DFT results

| Formula | Symmetry | System | Functional | Remark | Result | observed |
|---|---|---|---|---|---|---|
| V4MoMn | P4/mmm, No. 123 | (101) surface | DFT (r2SCAN) | - | work function Φ 3.6 eV | - |
| FeCo3Al2 | P-3m1, No. 164 | - | r2SCAN+rVV10 | - | density 7.07 g/cm^3; energy relative to competing phases 26 meV per atom; cohesion energy 4.98 eV/atom; electronic DOS g(EF) 0.32 per eV per atom | - |
| LaZnPO | P4/nmm | - | r2SCAN+rVV10 | - | density 5.84 g/cm^3; energy relative to competing phases -113 meV per atom; cohesion energy 5.19 eV/atom | - |
| YCu3Cr4O12 | Im-3 | - | r2SCAN+U | - | bulk modulus 230 GPa | - |
| La3RhSn | Pnma, No. 62 | - | DFT (r2SCAN) | - | total magnetic moment per atom 0.0 μB per atom | - |
| Ti3Mo2Si3 | Amm2, No. 38 | - | DFT (r2SCAN) | - | mean interband contribution to Im ε between 800 and 2500 nm 43.4; average 700–1350 nm optical absorption per particle volume for a small spherical nanoparticle in water 4.42 μm² per μm³; average 400–700 nm optical absorption per particle volume for a small spherical nanoparticle in water 13.1 μm² per μm³ | - |
| B-Ho2O3 | - | (20-1) surface | r2SCAN+rVV10 | - | surface energy per unit area 1.2 J/m^2 | - |
| NaAg2GaF6 | P2_1/c, No. 14 | (11-3) surface | DFT (r2SCAN) | - | surface energy per unit area 0.5 J/m^2 | - |
| Ba7Pd5 | C2/m | - | linear response in PBEsol | - | electron-phonon coupling strength 0.28 | - |
| MgAg6Cd | Pmm2, No. 25 | - | DFT (r2SCAN) | - | energy relative to competing phases 3 meV per atom | - |
| CsGdS4 | P4/nbm, No. 125 | temperature: 300 | Boltzmann equation in the hybrid HSE06 | without scattering by spins | HSE06-BTE ⟨κl⟩ at 300 K 2.62 W m⁻¹ K⁻¹; lattice thermal conductivity along the least conductive direction at 300 K (BTE, HSE06) 1.30 W m⁻¹ K⁻¹; HSE06 Boltzmann-transport lattice thermal conductivity anisotropy (highest/lowest direction) at 300 K 2.52 | - |
| Ti3Mn | Fm-3m, No. 225 | - | DFT (r2SCAN) | - | total magnetic moment per atom 0.3 μB per atom | - |
| RhPtZn3Sn2 | P63/mmc | - | DFT (r2SCAN) | - | V/N 18 A^3/atom | - |
| wurtzite GaAs | - | - | hybrid DFT (HSE06) | - | theoretical minimum direct band gap 1.35 eV; theoretical Eg^SOC 1.23 eV | GaAs (cubic, F-43m): band gap 1.4 eV (298 K); GaAs (sphalerite, F-43m): band gap 1.43 eV (at Γ) |
| trigonal SrGe2 | - | - | rev-vdW-DF2 | - | V/N 25 A^3/atom | volume 25.11 Å³/atom (diffraction) |
| PbLa2S4 | I-42d, No. 122 | - | r2SCAN's bands fitted to HSE06's (with spin-orbit coupling) | - | Eg used (HSE06+SOC) 2.53 eV | - |
| ScTiO3 | R-3 | - | r2SCAN+U | - | formation energy -3.5 eV/atom | - |
| Ni2Zn3Si | Fd-3m, No. 227 | - | r2SCAN, from the Fermi surface | - | mean plasma energy ħω_p 4.85 eV | - |
| BaPd5Ge3 | Cmcm, No. 63 | - | DFT (r2SCAN) | - | total magnetic moment per atom 0.0 μB per atom | - |
| GeSi2S6 | C2/c, No. 15 | (11-1) surface | DFT (r2SCAN) | - | ionization energy 6.3 eV | - |
| LiPaPd6 | P4/mmm, No. 123 | - | DFT (r2SCAN) | - | product of bulk resistivity and electron mean free path 21.0 10⁻¹⁶ Ω m²; best-axis resistivity scaling figure of merit ρ0 × λ 20.0 10⁻¹⁶ Ω m²; ρλ along the worst axis 23.4 10⁻¹⁶ Ω m²; spin polarization of the current (negative for minority spin) 0.00 % | - |
| monoclinic Dy2O3 | - | - | r2SCAN+rVV10 | - | formation energy -3.9 eV/atom | Dy2O3 (Ia-3): formation enthalpy -1866 kJ/mol (298 K) |
| MgCd3Te4 | Amm2, No. 38 | - | HSE06 with independent particles | - | HSE06 high-frequency dielectric constant in the independent-particle approximation 6.20; absorption coefficient α at λ = 248 nm from the HSE06 band structure 77.39 per μm | - |
| La3Te2S | P-3m1, No. 164 | - | r2SCAN+rVV10, with independent particles | - | Im(ñ) of the film at 365 nm 0.71; index of refraction of the film at 365 nm 2.42 | - |